DFT-HSE06 predicts that Cu3Nb in Pm-3m, cubic (remark: doubtful) has a largest spin moment on one atom of 1.516 μB.
PBEsol+U predicts that CrO6Sr2Ta in P4/mcc, tetragonal (remark: not the ground state) has a largest spin moment on one atom of 2.767 μB.
HSE03 gives S6Se2VW3 in P3m1, trigonal (at 1 GPa) a largest spin moment on one atom of 0.994 μB.
DFT-HSE06 gives LaMnO6Sb in P312, trigonal (at 9 GPa) a largest spin moment on one atom of 2.716 μB.
DFT-PBEsol predicts that hexagonal Fe3Ge (spins up-up-down-down) has a largest spin moment on one atom of 1.849 μB and an energy relative to the parallel start of 55.69 meV per Fe atom. Experimentally, Fe3Ge (hexagonal kagome, Mn3Sn type, P63/mmc) has an ordered moment of 2 μB (for Fe).
MS-B86bl gives VSe2 (vanadium diselenide) in R3m, rhombohedral (at 0.5 GPa) a largest spin moment on one atom of 1.083 μB.
DFT-r2SCAN gives MgNiSn2O6 in R3 (spins alternating (0001) planes) a largest spin moment on one atom of 1.691 μB and an energy relative to the ferromagnetic start of -2.08 meV per Ni atom.
DFT-HSE06 predicts that F7Na3Ru in Cm, monoclinic (on the lattice of Ag3RuF7) has a largest spin moment on one atom of 1.381 μB.